Calculated properties

| Compound | Symmetry | System | Functional | Remark | Result | experiment |
|---|---|---|---|---|---|---|
| ordered Hf0.25Zr0.5Ti0.25O2 | Pm, no. 6 | (001) in-plane biaxial strain of +1.5% | GGA-PBEsol | - | volume 19.8 Å³/atom | - |
| face-centered cubic copper | - | - | PBEsol+SOC | - | volume 11.3 Å³/atom | volume = 11.60 Å³/atom (diffraction) |
| CdSn3O4 | - | atomically thin sheet | GGA-PBEsol | doubtful | electron affinity 2.69 eV | - |
| AgLaTa2O7 | P4/mmm, no. 123 | - | GGA-PBEsol | - | volume 14.5 Å³/atom | - |
| RuIr3Ni2Si3 | P3m1, no. 156 | uniaxially strained by -2% along [0001] | r²SCAN | - | volume 14.1 Å³/atom | - |
| hafnium ditelluride | P-3m1, no. 164 | - | PBE+D3(BJ) | - | volume 28.6 Å³/atom | - |
| ordered GaSe0.5S0.5 | P6_3mc, no. 186 | (0001) in-plane biaxial strain of +0.75% | PBE+D3(BJ) | doubtful | static dielectric constant 9.6 | - |
| PbCaO2 | Pmma, no. 51 | - | MACE-MPA-0 (machine-learned potential) | - | lowest optical phonon at the zone centre (negative if imaginary) 64.29 cm⁻¹ | - |